Computed values

V6Ga2C (I4/mmm) (+0.75% biaxial strain in the (100) plane) was studied in PBEsol, where its volume equals 13 Å³/atom.
Within SevenNet-0 (machine-learned potential), tetragonal CuWBa₂O₆ (I4/mmm, No. 139) (under biaxial strain of -1% in the (001) plane) is found to have a volume of 14 Å³/atom. In the lab, unstrained CuWBa2O6 (I4/m) shows a volume of 13.37 Å³/atom (diffraction).
monoclinic HgCd₅S₃Te₃ (Cm, No. 8) was studied in PBEsol, where its volume equals 29 Å³/atom.
Within PBEsol, rhombohedral HfSb (R3m, No. 160) is found to have a volume of 24 Å³/atom.
Y2TaCo2 (Immm) was studied in SOGGA, where its volume equals 18 Å³/atom.
monoclinic Fe₂YLaCGe₂ (Cm, No. 8) (uniaxial [100] strain of +1%) was studied in PET-OMat-S (machine-learned potential), where its volume equals 17 Å³/atom.
Within rev-vdW-DF2, rhombohedral SiSb₂Te₄ (R3m, No. 160) (R3m ordering, 30% unlike pairs) is found to have a volume of 30 Å³/atom.
Sr2Ag2PSb (P-6m2) (+1.5% biaxial strain in the (10-10) plane) was studied in HSE06, where its volume equals 27 Å³/atom.
monoclinic Sn₂AgNi₃Sb (Cm, No. 8) was studied in PBEsol, where its volume equals 17 Å³/atom.
Within r2SCAN, cubic sodium hexafluoroscandate (Fm-3m, No. 225) is found to have a volume of 14 Å³/atom. Experimentally, Na3ScF6 (P21/c) has a volume of 13.20 Å³/atom (diffraction).
tetragonal SnLa₂O₂ (I4/mmm, No. 139) was studied in MACE-MPA-0 (machine-learned potential), where its volume equals 24 Å³/atom.
tetragonal ordered CsBa₀.₅Sr₀.₅TeF (P4mm, No. 99) (at a pressure of 6 GPa) was studied in PBEsol, where its volume equals 27 Å³/atom.